Computed values

Q: What does GFN1-xTB (tight binding) give for ordered InP0.5As0.5 (P-4m2) (+1.6% biaxial strain in the (110) plane, other dimensions held)?
A: The strain energy per atom is 5.345 meV atom⁻¹ and the half-trace of the in-plane stress tensor (compression negative) is 1.908 GPa.

Q: What does DFT (PBEsol) give for CoGaSn (I4mm)?
A: The ΔH_f is 0.04 eV atom⁻¹.

Q: What does HSE06 hybrid DFT give for NaLaTi2O6 (sodium lanthanum titanate) (Fm-3m) (at 12 GPa)?
A: The computed energy gap is 3.36 eV.

Task: estimate the DFT-LDA result for TiV2NbO8 (Cmmm) (+2.4% biaxial strain in the (100) plane).
Answer: D(E) averaged from about 0.4 eV below to about 0.4 eV above E_F 0.483 states/eV per atom, spin polarization near the Fermi level 91.70 % and largest local magnetic moment (spin contribution) 1.341 μ_B

Q: What does optB88-vdW give for Ta2VN3 (P-6)?
A: The computed energy gap is 0.00 eV.

Task: estimate the optB88-vdW result for SnTe (stannous telluride) (Cmcm).
Answer: cell volume per atom 34.6 Å³/atom
Experimentally, SnTe (Fm-3m) has a volume of 31.11 Å³/atom (diffraction).

Q: What does DFT-LDA give for BaSrHf2O6 (Amm2)?
A: The cell volume per atom is 13.7 Å³/atom.

Q: What does DFT (PBE) give for CdMn3Te4 (P-3m1) (+2% uniaxial strain along [11-20]) (remark: not the ground state)?
A: The lattice parameter along the a axis is 4.240 Å, the c is 12.61 Å, the calculated density is 6.576 g cm⁻³, the average nearest-neighbor distance ⟨d_NN⟩ is 2.877 Å, the shortest Mn nearest-neighbour distance is 2.835 Å and the longest Mn–neighbour distance in the first coordination sphere is 2.946 Å.

Task: estimate the DFT (PBEsol) result for a 2D form of YNbN2Br2 (remark: doubtful).
Answer: IP 6.76 eV

Task: estimate the PET-MAD-S 1.6 (machine-learned potential) result for HfZrNbN3 (I4mm) (+0.8% biaxial strain in the (001) plane).
Answer: strain energy per atom 2.664 meV atom⁻¹ and half-trace of the in-plane stress tensor (compression negative) 4.439 GPa

Q: What does DFT (PBEsol) give for hcp Ru (P63/mmc) (at 2 GPa)?
A: The computed energy gap is 0.00 eV.
As measured, Ru (P63/mmc) at ambient pressure has a band gap of 0 eV (a metal, no gap).

Task: estimate the DFT (PBEsol) result for ordered Zr0.5Hf0.5O2 (C2/m) (remark: doubtful).
Answer: ΔH_f -3.50 eV atom⁻¹